Calculated properties

full-Heusler LiPd₂Ge, neutral vacancy on the germanium sublattice, 32-atom cell by LDA (remark: doubtful: the average over energy may be far from the value at the Fermi level itself, and can even change the other way) -> density of states within about 0.4 eV of the Fermi energy 0.466 states/eV per atom
In3Ga3Al2P8 (C2) by PBE -> average distance between Ga and its 4 nearest neighbours 2.397 angstrom, average distance between In and its 4 nearest neighbours 2.558 angstrom
HfO₂ (P4₂/nmc), (100) slab, 5.4 Å film by HSE06@PBE -> calculated lowest direct bandgap 4.206 eV [observed: bulk HfO2 (monoclinic, P21/c): smallest direct gap 5.61 eV (powder, 300 K, diffuse reflectance)]
Ge₂SSe (Pmc2₁), 2D form, 2 layers by optB86b-vdW -> E_vac − E_CBM 3.65 eV
CoNiSi₄ (R-3m), (11-20) slab, 3.8 Å film by PBEsol -> density of states within about 0.2 eV of the Fermi energy 0.500 states/eV per atom
Sn2GeSeTe2 (P3m1), (11-20) surface, 4.3 Å film by PBEsol -> calculated band-gap energy 0.90 eV
L21 Co₂FeSi by PBE -> formation energy -0.36 eV/atom [observed: formation enthalpy -154 kJ/mol (powder, 298 K, high-temperature direct synthesis calorimetry)]
Zn₂STe (P3m1) by r2SCAN -> a-axis length 4.068 angstrom, lattice constant c 6.688 angstrom, mass per unit volume 5.032 g/cc, mean nearest-neighbour (NN) spacing 2.417 angstrom, average distance between Zn and its 4 nearest neighbours 2.502 angstrom
C49-TiSi₂, (100) slab, 5.3 Å film by r2SCAN -> specific surface energy 2.22 J/m^2
ZrVC₂ (R-3m), (11-20) slab, 7.8 Å film by LDA -> electron work function 3.93 eV
NbWS4 (Pmmn), sheet, 1 layer by PBE (remark: doubtful: it includes the strain energy of another functional's geometry) -> formation energy -0.96 eV/atom
GeSn₃Si₂N₈ (C2), neutral vacancy on the tin sublattice (site 2 of 2), 28-atom cell by PBEsol -> mean radial shift ⟨Δr⟩ of the defect's first neighbours (negative if inward) -0.004 angstrom, maximum displacement of a host atom from its unrelaxed position 0.289 angstrom